{"formula": "rock-salt silicon carbide", "sg": "Fm3̄m", "case": "+2% (001) biaxial strain", "experimental value": "unstrained SiC (R3m): volume 10.33 Å³/atom (diffraction)", "xc": "DFT-PBE", "V/N [Å3/atom]": 9}
{"formula": "PtPdSi", "sg": "P4₂/mmc", "xc": "PET-OMat-S (machine-learned potential)", "V/N [Å3/atom]": 16}
{"formula": "BaAl₂SnO₆", "sg": "P4/mmm", "xc": "rigid-ion Morse (force field)", "V/N [Å3/atom]": 11}
{"formula": "ZrW₂N₃", "sg": "I4/mmm", "xc": "MACE-MPA-0 (machine-learned potential)", "V/N [Å3/atom]": 11}
{"formula": "SbSe₃", "sg": "P4/mmm", "xc": "PET-OMAD-S (machine-learned potential)", "V/N [Å3/atom]": 23}
{"formula": "GaAlSb₂", "sg": "R3m", "xc": "DFT (LDA)", "V/N [Å3/atom]": 28}
{"formula": "LuOs2Si2", "sg": "I4/mmm", "case": "+3% biaxial strain in the (100) plane", "xc": "DFT (r2SCAN)", "V/N [Å3/atom]": 17}
{"formula": "Fe₂Ni", "sg": "P3̄m1", "xc": "DFT-PBE", "V/N [Å3/atom]": 12}
{"formula": "H₂SiMoO₆", "sg": "R3̄", "xc": "DFT (r2SCAN)", "V/N [Å3/atom]": 7}
{"formula": "Zn₆Sb₃As", "sg": "R3̄m", "xc": "DFT (r2SCAN)", "V/N [Å3/atom]": 23}
{"formula": "bronze-phase titania", "experimental value": "TiO2 (P42/mnm): volume 10.41 Å³/atom (diffraction)", "xc": "LDA+U", "V/N [Å3/atom]": 12}
{"formula": "ThCr2Si2-type LaCo₂P₂", "xc": "vdW-DF-C09", "V/N [Å3/atom]": 16}
{"formula": "InGaN₂", "sg": "P4̄m2", "case": "uniaxial [001] strain of +3%", "xc": "SevenNet-l3i5 (machine-learned potential)", "V/N [Å3/atom]": 14}
{"formula": "In₃AlAs₄", "sg": "Cm", "case": "uniaxial [100] strain of +2%", "xc": "PET-MAD-S 1.6+D3(BJ) (machine-learned potential)", "V/N [Å3/atom]": 27}
{"formula": "SrBiNO₂", "sg": "I4/mcm", "xc": "MACE-MPA-0 (machine-learned potential)", "V/N [Å3/atom]": 15}
{"formula": "Na₂LiCrF₇", "sg": "Ima2", "xc": "PBE+U", "V/N [Å3/atom]": 13}
{"formula": "CaMgPBr", "sg": "R3m", "xc": "MACE-MPA-0+D3(BJ) (machine-learned potential)", "V/N [Å3/atom]": 24}
{"formula": "CoMg", "sg": "P6̄m2", "experimental value": "CoMg (Fd-3m): volume 15.57 Å³/atom (diffraction)", "xc": "optB86b-vdW", "V/N [Å3/atom]": 14}
{"formula": "Hf₃ZrN₄", "sg": "C2/m", "xc": "DFT-PBE", "V/N [Å3/atom]": 12}
{"formula": "NaLiTaNbO₆", "sg": "R3", "case": "-1% (101̄0) biaxial strain", "xc": "PET-OMAD-S (machine-learned potential)", "V/N [Å3/atom]": 11}
{"formula": "Sn2S3Te", "sg": "R-3m", "case": "-1% uniaxial strain along [11-20]", "xc": "DFT-PBEsol", "V/N [Å3/atom]": 25}
{"formula": "NaAlS₂", "sg": "I4₁/amd", "xc": "SevenNet-l3i5+D3(BJ) (machine-learned potential)", "V/N [Å3/atom]": 18}
{"formula": "MgZnO2", "sg": "Pmn21", "case": "+1% uniaxial strain along [010]", "xc": "PET-OMat-S (machine-learned potential)", "V/N [Å3/atom]": 13}
{"formula": "ZrSi₂O₆", "sg": "C222", "xc": "DFT (r2SCAN)", "V/N [Å3/atom]": 17}
{"formula": "CoPt", "sg": "Pm3̄m", "experimental value": "CoPt (P4/mmm): volume 13.34 Å³/atom (diffraction)", "xc": "LAK", "V/N [Å3/atom]": 15}
{"formula": "Zr2FeIr5B2", "sg": "P4/mbm", "xc": "DFT-PBE", "V/N [Å3/atom]": 14}
{"formula": "Cu₃In₂ScO₆", "sg": "P3̄m1", "xc": "DFT-PBEsol", "V/N [Å3/atom]": 13}
{"formula": "TlLiI2", "sg": "P4/mmm", "xc": "RPBE", "V/N [Å3/atom]": 37}
{"formula": "TaVO5", "sg": "Pm", "experimental value": "TaVO5 (Pnma): volume 16.19 Å³/atom (diffraction)", "xc": "DFT-PBE", "V/N [Å3/atom]": 13}
{"formula": "NbWO₅", "sg": "Amm2", "case": "+2.4% (001) biaxial strain", "xc": "DFT-PBE", "V/N [Å3/atom]": 14}
{"formula": "Li2TaNbO6", "sg": "R-3", "case": "at 12 GPa", "xc": "DFT-PBE", "V/N [Å3/atom]": 10}
{"formula": "low cristobalite (silicon dioxide)", "case": "uniaxial [100] strain of -1.2%", "experimental value": "unstrained SiO2 (P41212): volume 14.36 Å³/atom (301 K, diffraction)", "xc": "DFT-PBEsol", "V/N [Å3/atom]": 15}